First-principles data

TASK run on ordered Ba₀.₅Sr₀.₅Pb₂O₃ (#38), on the lattice of BaSrSn4O6 finished: computed band gap = 2.4 eV
LDA run on Sr2TiNbO6 (Fm-3m) finished: density of states within about 0.2 eV of the Fermi level = 0.204 states/eV per atom
vdW-DF2 run on ordered Al₀.₈In₀.₂P₀.₄Sb₀.₆ (#44), -0.75% uniaxial strain along [001] finished: volume = 29 Å³ per atom
mBEEF run on Fe-Sn compound Fe₃Sn₂ (#166), +3% biaxial strain in the (0001) plane finished: net magnetic moment = 1.4 μB per atom [experiment: Fe3Sn2 (R-3m): net moment 1.26 μB/atom (roughly, at 5 K, by magnetometry, on a single crystal)]
HSE run on Cd3Zn5S6Te2 (P3m1), -1.6% biaxial strain in the (0001) plane finished: computed band gap = 1.1 eV
GGA-PBEsol run on Ni-Co-Au-In compound Ni₄Co₂AuIn₃ (#6), +0.75% biaxial strain in the (001) plane finished: density of states within about 0.2 eV of the Fermi level = 1.087 states/eV per atom, spin polarisation near the Fermi level = -53.88 %, largest spin moment on one atom = 1.860 μB, energy relative to the unstrained cell = 0.649 meV/atom, mean in-plane stress, positive in tension = 0.892 GPa
GGA-PBEsol run on lead sulfide (#38), +0.5% biaxial strain in the (001) plane finished: volume = 29 Å³ per atom [experiment: unstrained PbS (Fm-3m): volume 26.15 Å³/atom (diffraction)]
GGA-PBEsol run on Mn₄GeC₂As (#187) finished: net magnetic moment = 0.8 μB per atom
LDA run on Ta-Mn-Ga compound TaMn₂Ga (#123), +2.4% biaxial strain in the (001) plane finished: volume = 13 Å³ per atom
GAM run on Ir2ZnAl (Pm-3m) finished: formation energy = -0.6 eV per atom
r²SCAN run on Ta-Pt compound TaPt (#221) (remark: doubtful: two programs disagree under PBEsol) finished: refractive index at 589 nm = 0.658, refractive index at 193 nm = 2.284, extinction coefficient at 193 nm = 2.804
TASK run on Ag-Mn-Bi compound AgMnBi (#129) finished: density of states within about 0.4 eV of the Fermi level = 0.199 states/eV per atom, largest spin moment on one atom = 4.229 μB